Simulation summary

HSE06@PBE predicts that a two-dimensional structure of WMoS4 (Cm, #8) (2-layer-thick film) (remark: doubtful) has an ionisation energy of 5.48 eV.

HSE06 predicts that SnSi2Ge3(100) (I-4m2, #119) (film thickness: 4.1 Å, termination: H) has an ionisation energy of 5.11 eV.

HSE06@PBE gives a sheet of WMoS2Se2 (Cm) (1 layer) an ionisation energy of 5.63 eV.

HSE06@PBE predicts that Ca2BaF6(10-10) (P-3m1, #164) (thickness t = 10.5 Å) has an ionisation energy of 8.68 eV.

r2SCAN+D3(BJ) predicts that a two-dimensional structure of GaIn2Se3 (P1, #1) (2-layer-thick film) has an ionisation energy of 5.83 eV.

PBE predicts that GeSi3(100) (Fmm2, #42) (film thickness: 11.7 Å, termination: H) has an ionisation energy of 4.55 eV.

PBEsol predicts that a sheet of GeSe has an ionisation energy of 4.28 eV.

HSE06@PBE predicts that CuPt-ordered Ga2PAs(11-20) (thickness t = 4.0 Å) has an ionisation energy of 5.83 eV.

PBEsol gives AlGa4N3P2(11-20) (R3m, #160) (thickness t = 6.8 Å) an ionisation energy of 5.31 eV.

HSE06 predicts that the (010) face of germanium diselenide (GeSe2) (Fdd2, #43) (thickness t = 22.1 Å) has an ionisation energy of 6.42 eV.

HSE06 predicts that a (110)-cut slab of aluminum arsenide (AlAs) (roughly 14 Å in thickness, outermost As sites occupied by N) has an ionisation energy of 5.05 eV.

WC predicts that SnGeSi4(010) (Cm, #8) (film thickness: 6.0 Å, termination: H) has an ionisation energy of 4.76 eV.

HSE06@PBE gives monoclinic lithium metaborate(010) (thickness t = 4.4 Å) (remark: doubtful: the cell's symmetry or starting geometry may have kept it from a lower structure) an ionisation energy of 8.74 eV.

PBE+D3(BJ) predicts that a two-dimensional structure of AgP2VSe6 (C2, #5) (1L nanosheet) has an ionisation energy of 5.02 eV.

WC gives a two-dimensional structure of WSSe (R3m, #160) (4-layer-thick film) (remark: doubtful) an ionisation energy of 3.59 eV.

r2SCAN predicts that AlGa3PAs3(010) (Cm, #8) (thickness t = 7.9 Å) has an ionisation energy of 5.42 eV.

r2SCAN gives the (110) surface of MgCrO4 (I41/amd) (9.4 Å film) (remark: doubtful) an ionisation energy of 7.97 eV.

PBE+D3 gives SnSiGe2(11-20) (R3m, #160) (film thickness: 8.2 Å, termination: H) an ionisation energy of 4.55 eV.

PBE gives the (111) face of ceria (CeO2) (Fm-3m, #225) (thickness t = 6.2 Å) an ionisation energy of 6.19 eV. In experiments on CeO2 (Fm-3m), the ionisation energy is 7.55 eV (film, (111) face, photoelectron spectroscopy).

PBEsol predicts that B2 cesium chloride(110) (thickness t = 14.4 Å) has an ionisation energy of 5.45 eV. Measurements on CsCl (Pm-3m) find an ionisation energy of 7.71 eV (photoelectric threshold).

PW91 gives a two-dimensional structure of ZrHf3SSe7 (Cm, #8) (2-layer-thick film) an ionisation energy of 5.54 eV.

r2SCAN+D3(BJ) gives a two-dimensional structure of HfSSe (P2/m, #10) (1L nanosheet) an ionisation energy of 6.12 eV.

r2SCAN predicts that a two-dimensional structure of Hf3Se2S3Te (remark: doubtful) has an ionisation energy of 5.96 eV.

r2SCAN predicts that Ga2CO(11-20) (P3m1, #156) (thickness t = 6.7 Å) has an ionisation energy of 5.32 eV.

PBE predicts that a (110)-cut slab of TlAs (~9 Å thick) has an ionisation energy of 4.69 eV.

PBE+D3(BJ) gives a two-dimensional structure of tolbachite (copper(II) chloride) (C2/m, #12) (3-layer-thick film) an ionisation energy of 6.60 eV.

PBE0@PBE gives GaAl2P2As(11-20) (P3m1, #156) (thickness t = 3.9 Å) an ionisation energy of 6.56 eV.

HSE06 predicts that Mg4TeSe3(11-20) (R3m, #160) (thickness t = 8.7 Å) has an ionisation energy of 6.39 eV.

PBE+U+D3(BJ) predicts that Cu4OS(110) (P-43m, #215) (thickness t = 6.4 Å) has an ionisation energy of 5.12 eV.

LAK gives In5As2Sb3(100) (I-4m2, #119) (thickness t = 4.6 Å) an ionisation energy of 4.96 eV.

PBE gives Zn4MgS5(11-20) (R3m, #160) (thickness t = 5.8 Å) an ionisation energy of 6.17 eV.

r2SCAN+rVV10 predicts that a sheet of LuOBiS2 (P4/nmm) (2 layers) has an ionisation energy of 4.92 eV.